formula, symmetry, system, experimental value, theory, remark, result
Ti3MoAl2, Cmmm, "(100) biaxial strain, ε = +3%", -, r²SCAN, -, longest distance from Mo to its first shell of neighbours 2.793 Å; strain normal to the (100) plane -1.877 %
ZnMn2TiO6, R3, -, -, GGA-PBEsol, -, formation energy -2.06 eV per atom
Co4N (tetracobalt nitride), Pm-3m, "uniaxial strain ∥ [001]: +2%, transverse dimensions constant", "Co4N (Pm-3m): ordered moment 1.43 μB (film, for Co, 300 K, XMCD)", GGA-PBEsol, -, density of states within about 0.2 eV of the Fermi level 1.357 states/eV per atom; spin polarisation near the Fermi level -79.53 %; largest spin moment on one atom 1.910 μB; magnetocrystalline anisotropy (positive for an easy axis) -0.009 meV/atom; magnetocrystalline anisotropy per volume (positive for an easy axis) -0.136 MJ/m³; orbital moment of the most magnetic element 0.066 μB
Sr3ZnBi2O9, P-3m1, -, -, SevenNet-0 (machine-learned potential), -, volume 14.8 Å³ per atom
Au3InSb2, Cmcm, -, -, HSE, -, calculated band gap 0.00 eV
PtTl2F6, P-3m1, -, -, LDA, -, lowest optical phonon at the zone centre (negative if imaginary) 54.50 cm⁻¹
Pu4BiN3, Pm-3m, -, -, HSE, -, density of states within about 0.2 eV of the Fermi level 0.586 states/eV per atom; spin polarisation near the Fermi level 96.47 %; largest spin moment on one atom 4.776 μB
U3ReO12, Im-3m, "(110) biaxial strain, ε = +0.75%", -, PET-OMat-S (machine-learned potential), -, "energy relative to the unstrained cell 1.188 meV/atom; mean in-plane stress, positive in tension 1.441 GPa"
Pb3Be2S5, R3m, -, -, rev-vdW-DF2, -, volume 22.1 Å³ per atom
Ca2MgHgBi4, I-4m2, -, -, HSE, doubtful: it includes the strain energy of another functional's geometry, formation energy -0.52 eV per atom
Ca5MgTe5S, Cm, "(100) biaxial strain, ε = +1.5%", -, r2SCAN+rVV10, -, calculated smallest direct gap 2.446 eV
CsMnBiCl6, P312, -, -, GGA-PBEsol, -, longitudinal speed of sound in a polycrystal 2.608 km/s; transverse speed of sound in a polycrystal 1.273 km/s; elastic Debye temperature 131.6 K